DFT results

Calculations on W4Rh (space group I4/mmm) with PBEsol yield a N(E) within ~0.2 eV of EF of 1.301 states/eV per atom, an isotropic shear modulus μ (Hill approximation) of 79.00 GPa, a Young's modulus (Voigt–Reuss–Hill average) of 218.1 GPa, a C11 of 368.9 GPa, a C12 of 285.8 GPa and a C13 of 267.1 GPa.
With r2SCAN, we obtain for ordered LiMg0.5Cd0.5Sb (space group P-4m2) a ρ of 4.441 g/cc, a nearest-neighbor distance averaged over all atoms of 2.876 Å, a lattice parameter a of 4.707 Å, a unit cell dimension c of 6.650 Å and an average of the 8 shortest interatomic distances from the Sb site of 2.882 Å.
With PBEsol, we obtain for Rb2SiF2Cl4 (space group C2/m) (remark: without LO-TO splitting) an ω_max(Γ) of 812 cm⁻¹.
Calculations on AlSi (space group P21/m) with LDA (remark: doubtful: it includes the strain energy of another functional's geometry) yield a formation energy from the elements of 0.1 eV/atom.
With HSE06, we obtain for chalcopyrite ZnSiN2 (remark: doubtful: it includes the strain energy of another functional's geometry) a formation energy from the elements of -0.9 eV/atom.
With r2SCAN+rVV10+SOC, we obtain for Cs2WO2S2 (space group C2/c) (-0.75% biaxial strain in the (001) plane) an E_strained − E_unstrained of 0.467 meV per atom and a mean in-plane stress σ∥ (positive = tensile) of -0.354 GPa.
Calculations on ZrGeSb (space group P4/nmm) (-1% uniaxial strain parallel to [001]) with r2SCAN (remark: without LO-TO splitting) yield an ω_max(Γ) of 220 cm⁻¹.
Calculations on GaCuSe2 (space group P-4m2) with rVV10 yield a calculated band-gap energy of 0.0 eV. Experiment gives GaCuSe2 (chalcopyrite, I-42d) a band gap of 1.67 eV (direct).
Calculations on ScLu3B8 (space group P6/mmm) (under biaxial strain of +1% in the (11-20) plane) with HSE06 yield a N(E) within ~0.4 eV of EF of 0.224 states/eV per atom, an E_strained − E_unstrained of 3.228 meV per atom and a mean in-plane stress σ∥ (positive = tensile) of 4.615 GPa.
Calculations on TiZrInGa (space group P4mm) with optB88-vdW (remark: doubtful: it includes the strain energy of another functional's geometry) yield a formation energy from the elements of -0.3 eV/atom.
With PET-MAD-S 1.6 (machine-learned potential), we obtain for RhYH6 (space group R-3m) (remark: without LO-TO splitting) an ω_max(Γ) of 2092 cm⁻¹.
Calculations on ordered W0.75Mo0.25SO (space group Pm) (-3% uniaxial strain parallel to [100]) with rVV10 yield a lowest zone-centre optic mode frequency (negative when imaginary) of 16.02 cm⁻¹.
Calculations on stannite CdAg2GeSe4 (space group I-42m) with r2SCAN yield a calculated band-gap energy of 0.3 eV.
With r2SCAN+SOC, we obtain for Ni2YSi2 (space group I4/mmm) (under biaxial strain of +1% in the (110) plane) a N(E) within ~0.2 eV of EF of 0.604 states/eV per atom, an E_strained − E_unstrained of 2.228 meV per atom and a mean in-plane stress σ∥ (positive = tensile) of 2.357 GPa.
Calculations on In2Ga2AlSb5 (space group I-4m2) with HSE06 yield a calculated band-gap energy of 0.7 eV.
Calculations on wurtzite-kesterite ZnAg2SiS4 (-1% uniaxial strain parallel to [001]) with HSE06 (remark: without LO-TO splitting) yield an ω_max(Γ) of 528 cm⁻¹.
With evGW0@r2SCAN, we obtain for Pb2GeSe2Te (space group P3m1) a calculated Eg (direct) of 0.941 eV.
Calculations on Nb2CdO6 (space group C2/m) with HSE06 yield a calculated band-gap energy of 5.0 eV.
Calculations on TaTiGe (space group I4/mmm) with r2SCAN yield a N(E) within ~0.2 eV of EF of 0.529 states/eV per atom.
With HSE06, we obtain for ZnAg2SiS2Se2 (space group Fmm2) a calculated Eg (direct) of 1.735 eV.
Calculations on Pt3Co (space group C2/m) (under biaxial strain of +3.6% in the (001) plane) with mBEEF yield a magnetic moment of 0.8 μ_B/atom. Measurements on unstrained Co0.25Pt0.75 (Pm-3m) find a saturation moment per atom of 0.61 μB.
With r2SCAN, we obtain for ordered Hf0.5Zr0.5O2 (space group P-4m2) (external pressure of 10 GPa) (remark: doubtful: two programs disagree under PBEsol) an isotropic average of the lattice thermal conductivity tensor at 300 K of 7.428 W/mK, a κph(300 K) perpendicular to the c axis of 8.210 W/mK and a mean κ_lat of the monoisotopic crystal at T = 300 K of 7.448 W/mK.
Calculations on IrCoNb2 (space group P4/mmm) with PBEsol yield a V/N of 15 Å³ per atom.
With PBEsol, we obtain for ordered FrAuSe0.75S0.25 (space group Imm2) (external pressure of 3 GPa) a V/N of 31 Å³ per atom.